Li6PO5Cl (space group F-43m) / HSE06 / computed smallest direct gap 7.192 eV
BaCaO₄Sr₂ (space group #65), (001)-plane biaxial strain: -1.6% / r²SCAN / longest distance from Ba to its first shell of neighbours 2.679 Å / strain normal to the (001) plane 1.200 %
In₂S₃ (space group #167) / EV93 / computed band gap 1.03 eV; vs experimental value: In2S3 (I41/amd): band gap = 2.12 eV (powder, optical characterisation)
Pt₅W (space group #189), under 4.5 GPa / CHGNet 0.3.0 (machine-learned potential) (remark: without LO-TO splitting) / highest zone-center phonon frequency 148 cm-1
GeOSn (space group #156) / HSE06 / computed band gap 0.00 eV
HfScZr₃ (space group #8), (001)-plane biaxial strain: +1.6% / r²SCAN / longest distance from Hf to its first shell of neighbours 3.252 Å / strain normal to the (001) plane -1.604 %
Ag₂La₃LiO₆ (space group #12) / AM05 / computed band gap 3.05 eV
AuGe₂Zr (space group #129) / MACE-MPA-0 (machine-learned potential) / elastic constant C44 58.44 GPa / Poisson's ratio (Hill average) 0.298 / longitudinal speed of sound in a polycrystal 4.671 km/s / transverse speed of sound in a polycrystal 2.505 km/s / elastic Debye temperature 316.2 K